Simulation summary

formula	symmetry	system	theory	remark	result	observed
trigonal MgCdZnO3	P3m1, trigonal	-	PBE	-	theoretical minimum vertical band gap 1.153 eV	-
YInGa4Al2N8	Pm	+2.4% uniaxial strain along [100], other dimensions held	PBEsol	-	mean nearest-neighbour (NN) spacing 1.959 Å; shortest Y–neighbor distance in the first coordination shell 2.134 Å; longest Y bond length in the first coordination shell 2.238 Å	-
tetragonal AlInSb2	P-4m2, tetragonal	+1.5% axial strain along [001] at fixed cross-section	PET-OMAD-S (machine-learned potential)	-	lowest zone-centre optic mode frequency (negative when imaginary) 54.80 cm^-1	-
Cu5CoSn2	Pmm2	at 10 GPa	PBEsol	-	total density of states (TDOS) at EF 0.494 states/eV per atom	-
HfRuP	P-62m	-3% biaxial strain in the (11-20) plane, other dimensions held	PBEsol	-	mean nearest-neighbour (NN) spacing 2.453 Å; shortest Hf–neighbor distance in the first coordination shell 2.597 Å; longest Hf bond length in the first coordination shell 3.315 Å	-
monoclinic Li6S2HI	C2, monoclinic	+1.5% equibiaxial strain in (001)	PBEsol	-	atomic volume 18.3 Å^3/atom	-
trigonal HfTiVN3	P-3m1, trigonal	ordered, space group P-3m1, 0% unlike pairs	SevenNet-l3i5 (machine-learned potential)	-	energy difference ΔE with respect to the P3m1 ordered configuration -45.47 meV per atom	-
trigonal LiIn2	P-3m1, trigonal	-	PBE	doubtful: the k-mesh, or the interpolation on it, may be too coarse	density of states within about 0.2 eV of the Fermi energy 0.307 states/eV per atom; average vF 9.325 10⁵ m/s	-
trigonal Zn3In2S6	P3m1, trigonal	under uniaxial strain of +1.5% in the [1-100] direction	HSE06	-	theoretical minimum vertical band gap 0.835 eV	unstrained Zn3In2S6 (P3m1): band gap = 2.8 eV (optical absorption)
orthorhombic MgCdSSe	Pmm2, orthorhombic	-	PBEsol	-	heat of formation -0.94 eV/atom	-
gallium selenide (GaSe)	-	ultrathin sheet, both in-plane lattice constants changed by +0.8%	PBEsol	-	lowest zone-centre optic mode frequency (negative when imaginary) 53.30 cm^-1	-
GaBP2	R3m	-0.8% biaxial strain in the (0001) plane	PBE	-	εzz (z normal to the (0001) plane) 0.266 %	-
rhombohedral Co3In2Te2	R-3m, rhombohedral	-	PBEsol	-	magnetic moment per atom 0.29 Bohr magnetons per atom	-
Zr3Ti2O10	I4/mmm	at 1.5 GPa	PBE	-	unit cell dimension a 3.537 Å; lattice parameter c 25.03 Å; density 5.612 g/cc; mean nearest-neighbour (NN) spacing 2.154 Å	-
hexagonal HfMoP	P-62m, hexagonal	-	PBEsol	-	atomic volume 15.3 Å^3/atom	-
wurtzite AlN	P63mc	-0.75% uniaxial strain along [11-20]	PBEsol	-	atomic volume 10.5 Å^3/atom	unstrained AlN (P63mc): volume = 10.43 Å³/atom (diffraction)